Calculated properties

antifluorite Mg2Si / DFT-LDA / volume 20.8 Å³/atom [observed: volume 21.34 Å³/atom (diffraction)]
hexagonal TaB2, -1.2% axial strain in the [11-20] direction / DFT (PBE) / volume 9.2 Å³/atom [observed: unstrained TaB2 (P6/mmm): volume 8.98 Å³/atom (diffraction)]
MAX-phase Ti2CGa / DFT (PBEsol) / volume 13.3 Å³/atom
α-GeTe (No. 160) / r2SCAN meta-GGA / volume 27.6 Å³/atom [observed: GeTe (Fm-3m): volume 27.27 Å³/atom (diffraction)]
Fe2Nb2SbAs (No. 115) / DFT (PBEsol) / volume 16.0 Å³/atom
A15 V3Sb / r2SCAN meta-GGA / volume 14.7 Å³/atom [observed: volume 14.71 Å³/atom (diffraction)]
In2Au (No. 225), under biaxial strain of +3% in the (111) plane / DFT (PBE) / volume 25.9 Å³/atom [observed: unstrained In2Au (Fm-3m): volume 22.91 Å³/atom (diffraction)]
AlCaSiH (No. 156) / r2SCAN meta-GGA / volume 17.5 Å³/atom
NbAs (No. 109) / DFT-LDA / volume 16.8 Å³/atom [observed: volume 17.39 Å³/atom (diffraction)]
CuPt-ordered GaInAs2 / DFT (PBEsol) / volume 25.5 Å³/atom
Zr (No. 225) / r2SCAN meta-GGA / volume 23.3 Å³/atom [observed: Zr (Im-3m): volume 23.72 Å³/atom (diffraction)]
B2AsN (No. 115) / DFT (PBEsol) / volume 9.5 Å³/atom
Al3Pt2 (No. 164), under biaxial strain of +1.5% in the (0001) plane / MEAM (force field) / volume 16.6 Å³/atom
antifluorite Rb2S (No. 225), P = 4 GPa / DFT (PBEsol) / volume 32.1 Å³/atom [observed: Rb2S (Fm-3m) at ambient pressure: volume 37.31 Å³/atom (diffraction)]
SnNaP (No. 186) / DFT-LDA / volume 24.1 Å³/atom
zinc-blende BeS (F-43m), +0.8% uniaxial strain along [111] / r2SCAN meta-GGA / volume 14.5 Å³/atom
HgCdSe2 (R3m) / DFT (PBEsol) / volume 28.6 Å³/atom
HgZnSSe (R3m) / Stillinger-Weber (force field) / volume 23.8 Å³/atom
Nb3Ta (No. 225) / PET-OMAD-S (machine-learned potential) / volume 17.6 Å³/atom
A15 AuZr3 (No. 223) / PET-OMAD-S (machine-learned potential) / volume 20.2 Å³/atom [observed: volume 20.64 Å³/atom (diffraction)]
Zn2TeSe (P-4m2) / DFT (PBEsol) / volume 25.1 Å³/atom
bcc V, P = 16 GPa / PET-OMat-S (machine-learned potential) / volume 12.4 Å³/atom [observed: V (Im-3m) at ambient pressure: volume 13.85 Å³/atom (300 K, diffraction)]
TiNbC2 (P4/mmm) / revTPSS / volume 10.7 Å³/atom
magnesite (MgCO3), under biaxial strain of -0.8% in the (10-10) plane / DFT (PBEsol) / volume 9.2 Å³/atom [observed: unstrained MgCO3 (R-3c): volume 9.30 Å³/atom (diffraction)]